Calculated properties

Compound, Symmetry, Case, Method, Volume [Å³/atom], measured
tetragonal Mg2O2SbY, I4/mmm, at 4 gigapascals, DFT (PBEsol), 15.5, -
tetragonal Bi2O2Se (bismuth oxyselenide), I4/mmm, -, DFT (PBEsol), 18.2, volume 18.49 Å³/atom (diffraction)
monoclinic CGeSi2, Cm, "biaxial ε∥ = -1.5%, (001) plane", GFN1-xTB (tight binding), 18.6, -
cubic N4TiY3, Pm-3m, -, DFT (PBE), 13.5, -